MgAgAs-type ScAuSn / rev-vdW-DF2 / V/N 22.5 Å³/atom [measured: volume = 22.04 Å³/atom (diffraction)]
tetragonal Mg2MnF6 (P42/mnm) / r2SCAN+U (remark: the magnetic order is undecided) / magnetic moment 0.56 Bohr magnetons per atom
orthorhombic V4W3Al (Pmmm) / Ziman's formula (on r2SCAN's electron-phonon coupling, with PBEsol's spin-orbit correction) / temperature coefficient of the phonon-limited resistivity at 300 K 0.388 % per K
orthorhombic AgGaTeSe (I212121) / r2SCAN+rVV10 / modulus of elasticity in shear 16 GPa / Young's modulus E 43 GPa
hexagonal Sc5MgIn3 (P63/mcm), wavelength: 633, thickness: 10 / PBEsol, for the best-conducting or the mean polarisation (remark: above a zero of ε1 at 0.73 eV that is too damped to count) / lowest plasmon energy (best-conducting or mean polarization) 12.57 eV
rhombohedral magnesium cyanamide (R-3m), (01-12) face / r²SCAN / surface formation energy 0.55 J m-2
orthorhombic KAg3In2 (Cmcm) / GGA-PBEsol / electrical resistivity of a square nanowire 8 nm wide at 300 K 36.0 μΩ-cm
hexagonal MgGa5 (P-62m) / r²SCAN / magnetic moment 0.00 Bohr magnetons per atom
Mg2NF (I41/amd), (001) surface / r2SCAN+rVV10 / IP 4.29 eV
tetragonal MgHg2Cd2Te5 (I-4m2) / r²SCAN / modulus of elasticity in shear 14 GPa / Young's modulus E 37 GPa
triclinic Ca6YMn(BO3)6 (P-1) / r2SCAN+U / modulus of elasticity in shear 39 GPa / Young's modulus E 97 GPa
triclinic Mg4TiN4 (P-1) / r²SCAN / density ρ 3.13 g/cm^3 / energy relative to competing phases 34 meV per atom / crystal binding energy relative to isolated atoms 4.58 eV/atom
orthorhombic CuNiMnO4 (Imma) / r2SCAN+U with independent particles and r2SCAN+U's gap, where absorption reaches 1 per μm (remark: by direct transitions alone, 0.11 eV above the indirect gap) / photon energy at α = 1 × 10⁴ cm⁻¹ 0.93 eV
monoclinic LiNd2S3 (C2/m), (001) face / r²SCAN / work function 2.21 eV
orthorhombic CsBi3Se5 (Pnma) / r2SCAN+rVV10 / magnetic moment 0.00 Bohr magnetons per atom
cubic Sc3GaO (Pm-3m), (110) face / r²SCAN / work function 2.83 eV